With WC, we obtain for LuTa2Ge2 (I4/mmm) a density of states within about 0.2 eV of the Fermi level of 0.286 states/eV per atom.
With DFT-LDA, we obtain for PtNi (R-3m) (+1% biaxial strain in the (11-20) plane, other dimensions held) a density of states within about 0.2 eV of the Fermi level of 1.676 states/eV per atom, a mean Fermi velocity of 3.065 10⁵ m/s, a spin polarisation near the Fermi level of -62.29 %, a largest spin moment on one atom of 0.752 μB, an energy relative to the unstrained cell of 4.925 meV/atom and a mean in-plane stress, positive in tension of 5.714 GPa. When unstrained Ni0.5Pt0.5 (alloy, Fm-3m) is measured, the ordered moment is 0.28 μB (for Ni, magnetic diffuse neutron scattering).
With GGA-PBEsol, we obtain for Sn2CdHgSe4 (No. 12) a density of states within about 0.2 eV of the Fermi level of 0.290 states/eV per atom.
Calculations on GaZr3 (No. 223) (using the Ti3Ga cell parameters) with HSE yield a density of states within about 0.2 eV of the Fermi level of 0.774 states/eV per atom.
Calculations on RhZrLu2 (No. 123) (using the Hf2ZrRh cell parameters) with HSE yield a density of states within about 0.2 eV of the Fermi level of 0.810 states/eV per atom and a mean Fermi velocity of 3.835 10⁵ m/s.
With r2SCAN+rVV10, we obtain for Pt2ZrSSe5 (No. 156) a density of states within about 0.2 eV of the Fermi level of 0.102 states/eV per atom.
Calculations on Au3Pt (No. 12) (+2.4% biaxial strain parallel to (001)) with SG4 (remark: doubtful: the average over energy may be far from the value at the Fermi level itself, and can even change the other way) yield a density of states within about 0.2 eV of the Fermi level of 0.389 states/eV per atom.
With r2SCAN+D3(BJ), we obtain for Au5Nb (No. 65) (under uniaxial strain of -2.4% in the [001] direction) a density of states within about 0.2 eV of the Fermi level of 0.763 states/eV per atom, an energy relative to the unstrained cell of 1.456 meV/atom and a uniaxial stress, positive in tension of -1.215 GPa.
Calculations on ZrHfB4 (No. 191) with GGA-PBEsol yield a density of states within about 0.2 eV of the Fermi level of 0.096 states/eV per atom, a shear modulus (Hill average) of 251.2 GPa, a Young's modulus (Hill average) of 569.0 GPa, an elastic constant C11 of 609.5 GPa, an elastic constant C12 of 60.08 GPa and an elastic constant C13 of 130.0 GPa. As measured, ZrHfB4 (alloy, P6/mmm) has a Young's modulus of 528.2 GPa (98% dense, micro-indentation).
With r²SCAN, we obtain for Zn2Au2La (No. 139) (under uniaxial strain of +1% in the [001] direction) a density of states within about 0.2 eV of the Fermi level of 0.564 states/eV per atom.
Calculations on IrCo3Sc2 (No. 166) with PBEsol+SOC yield a density of states within about 0.2 eV of the Fermi level of 1.122 states/eV per atom.
Calculations on CdRh5 (No. 123) (under uniaxial strain of +1.2% in the [110] direction) with HSEsol yield a density of states within about 0.2 eV of the Fermi level of 0.868 states/eV per atom, an energy relative to the unstrained cell of 1.600 meV/atom and a uniaxial stress, positive in tension of 3.136 GPa.
Calculations on Sn2Cu2LaBa (No. 164) with WC yield a density of states within about 0.2 eV of the Fermi level of 0.452 states/eV per atom.
With M11-L, we obtain for Nb2CdCl6 (C2/m) a density of states within about 0.2 eV of the Fermi level of 0.354 states/eV per atom.
Calculations on WMoIrCo (Pmmm) (on the lattice of WMoIrPt) with HSE yield a density of states within about 0.2 eV of the Fermi level of 0.514 states/eV per atom, a spin polarisation near the Fermi level of -22.30 % and a largest spin moment on one atom of 1.795 μB.
Calculations on La3Te2S (P-3m1) (at 4 GPa) with r²SCAN yield a density of states within about 0.2 eV of the Fermi level of 0.631 states/eV per atom, a Drude plasma energy (in the basal plane) of 3.765 eV, a resistivity times mean free path, ρλ (mean over directions) of 17.34 10⁻¹⁶ Ω m², a resistivity times mean free path, ρλ (in the basal plane) of 18.87 10⁻¹⁶ Ω m² and a resistivity times mean free path, ρλ (along c) of 14.93 10⁻¹⁶ Ω m².